DFT results

NiCu2Pt (space group F-43m) by PBE -> average volume per atom 12.8 Å^3/atom
hcp hafnium (space group P63/mmc) by MS2 -> average volume per atom 21.7 Å^3/atom; vs lab value: volume = 22.35 Å³/atom (diffraction)
C54 titanium disilicide (space group Fddd), -0.75% uniaxial strain parallel to [010] by r2SCAN -> average volume per atom 13.9 Å^3/atom; vs lab value: unstrained TiSi2 (Fddd): volume = 14.14 Å³/atom (diffraction)
ScAuGe (space group P63mc) by r2SCAN -> average volume per atom 18.6 Å^3/atom; vs lab value: volume = 18.34 Å³/atom (diffraction)
HfZrC2 (space group P-6m2) by optB88-vdW -> average volume per atom 15.2 Å^3/atom
3R-LaCuO2 by PET-OMAD-S+D3(BJ) (machine-learned potential) (remark: doubtful: it relaxed to a cell whose proportions differ from the given one's by over 8%) -> average volume per atom 17.3 Å^3/atom; vs lab value: volume = 18.10 Å³/atom (diffraction)
anti-La2O3-type Mg3Sb2 by PBE+D2 -> average volume per atom 25.9 Å^3/atom; vs lab value: volume = 26.18 Å³/atom (diffraction)
zinc blende aluminum arsenide, (110) biaxial strain, ε = -2.4% by r2SCAN -> average volume per atom 22.1 Å^3/atom; vs lab value: unstrained AlAs (F-43m): volume = 22.67 Å³/atom (diffraction)
layered perovskite potassium tetrafluorozincate by LDA -> average volume per atom 14.3 Å^3/atom; vs lab value: volume = 15.42 Å³/atom (diffraction)
ZnO (space group F-43m), -2% biaxial strain in the (111) plane by Tersoff (force field) -> average volume per atom 11.5 Å^3/atom; vs lab value: unstrained ZnO (P63mc): volume = 11.90 Å³/atom (293 K, diffraction)
Pt (space group Fm-3m) by PBE -> average volume per atom 15.6 Å^3/atom; vs lab value: volume = 15.09 Å³/atom (diffraction)
CaZn2Sb2 (space group P-3m1) by PBEsol -> average volume per atom 24.7 Å^3/atom; vs lab value: volume = 25.50 Å³/atom (diffraction)
WMoIrAg (space group Pmm2) by PBEsol -> average volume per atom 15.1 Å^3/atom
hexagonal close-packed yttrium by r2SCAN -> average volume per atom 33.4 Å^3/atom; vs lab value: volume = 33.79 Å³/atom (diffraction)
ZrVSi2 (space group P4/mmm) by SevenNet-l3i5 (machine-learned potential) -> average volume per atom 18.3 Å^3/atom
HfTi3N4 (space group P-6m2) by LDA -> average volume per atom 9.6 Å^3/atom